Calculations on LiMg3S2Br3 in No. 156 with r2SCAN+rVV10, harmonic yield a lowest zone-center optical phonon frequency from r2SCAN (imaginary modes shown as negative) of 26 cm^-1, a highest optical phonon frequency at the Gamma point calculated with r2SCAN without LO/TO splitting of 437 cm^-1, a lowest cell-doubling phonon frequency (r2SCAN, negative if imaginary) of 12 cm^-1, a wavenumber of the largest imaginary mode at the r²SCAN level (written as negative, 0 if absent) of 0 cm^-1, a phonon cutoff frequency from r2SCAN of 478 cm^-1 and a r2SCAN phonon frequency averaged over all modes of 197 cm^-1. With r2SCAN, harmonic, we obtain for TiTcSi (titanium technetium silicide) in No. 189 a lowest zone-center optical phonon frequency from r2SCAN (imaginary modes shown as negative) of 166 cm^-1, a highest optical phonon frequency at the Gamma point calculated with r2SCAN without LO/TO splitting of 461 cm^-1, a lowest cell-doubling phonon frequency (r2SCAN, negative if imaginary) of 99 cm^-1, a wavenumber of the largest imaginary mode at the r²SCAN level (written as negative, 0 if absent) of 0 cm^-1, a phonon cutoff frequency from r2SCAN of 496 cm^-1 and a r2SCAN phonon frequency averaged over all modes of 270 cm^-1. Calculations on KBS2 in C2/c with r2SCAN+rVV10, harmonic yield a lowest zone-center optical phonon frequency from r2SCAN (imaginary modes shown as negative) of 40 cm^-1, a highest optical phonon frequency at the Gamma point calculated with r2SCAN without LO/TO splitting of 774 cm^-1, a lowest cell-doubling phonon frequency (r2SCAN, negative if imaginary) of 40 cm^-1, a wavenumber of the largest imaginary mode at the r²SCAN level (written as negative, 0 if absent) of 0 cm^-1, a phonon cutoff frequency from r2SCAN of 786 cm^-1 and a r2SCAN phonon frequency averaged over all modes of 297 cm^-1. With r2SCAN, harmonic, we obtain for BaWO4 in P4/nbm a lowest zone-center optical phonon frequency from r2SCAN (imaginary modes shown as negative) of 54 cm^-1, a highest optical phonon frequency at the Gamma point calculated with r2SCAN without LO/TO splitting of 927 cm^-1, a lowest cell-doubling phonon frequency (r2SCAN, negative if imaginary) of -19 cm^-1, a wavenumber of the largest imaginary mode at the r²SCAN level (written as negative, 0 if absent) of -19 cm^-1 and a phonon cutoff frequency from r2SCAN of 930 cm^-1. Experimentally, BaWO4 (scheelite, I41/a) has a highest zone-centre phonon of 926 cm⁻¹ (single crystal, 300 K, Raman scattering). Calculations on BeSiO3 in No. 39 with r2SCAN, harmonic yield a lowest zone-center optical phonon frequency from r2SCAN (imaginary modes shown as negative) of 127 cm^-1, a highest optical phonon frequency at the Gamma point calculated with r2SCAN without LO/TO splitting of 1115 cm^-1, a lowest cell-doubling phonon frequency (r2SCAN, negative if imaginary) of 68 cm^-1, a wavenumber of the largest imaginary mode at the r²SCAN level (written as negative, 0 if absent) of 0 cm^-1, a phonon cutoff frequency from r2SCAN of 1192 cm^-1 and a r2SCAN phonon frequency averaged over all modes of 580 cm^-1. Calculations on BeSiAsP in No. 9 with r2SCAN, harmonic yield a lowest zone-center optical phonon frequency from r2SCAN (imaginary modes shown as negative) of 147 cm^-1, a highest optical phonon frequency at the Gamma point calculated with r2SCAN without LO/TO splitting of 582 cm^-1, a lowest cell-doubling phonon frequency (r2SCAN, negative if imaginary) of 106 cm^-1, a wavenumber of the largest imaginary mode at the r²SCAN level (written as negative, 0 if absent) of 0 cm^-1, a phonon cutoff frequency from r2SCAN of 596 cm^-1 and a r2SCAN phonon frequency averaged over all modes of 342 cm^-1. Calculations on PdCl2 in C2/m with r2SCAN+rVV10, harmonic yield a lowest zone-center optical phonon frequency from r2SCAN (imaginary modes shown as negative) of 50 cm^-1, a highest optical phonon frequency at the Gamma point calculated with r2SCAN without LO/TO splitting of 323 cm^-1, a lowest cell-doubling phonon frequency (r2SCAN, negative if imaginary) of 22 cm^-1, a wavenumber of the largest imaginary mode at the r²SCAN level (written as negative, 0 if absent) of 0 cm^-1, a phonon cutoff frequency from r2SCAN of 354 cm^-1 and a r2SCAN phonon frequency averaged over all modes of 189 cm^-1. Calculations on La4Nb2N7 (lanthanum niobium nitride) in No. 123 with r2SCAN, harmonic yield a lowest zone-center optical phonon frequency from r2SCAN (imaginary modes shown as negative) of 24 cm^-1, a highest optical phonon frequency at the Gamma point calculated with r2SCAN without LO/TO splitting of 752 cm^-1, a lowest cell-doubling phonon frequency (r2SCAN, negative if imaginary) of -78 cm^-1, a wavenumber of the largest imaginary mode at the r²SCAN level (written as negative, 0 if absent) of -78 cm^-1 and a phonon cutoff frequency from r2SCAN of 886 cm^-1.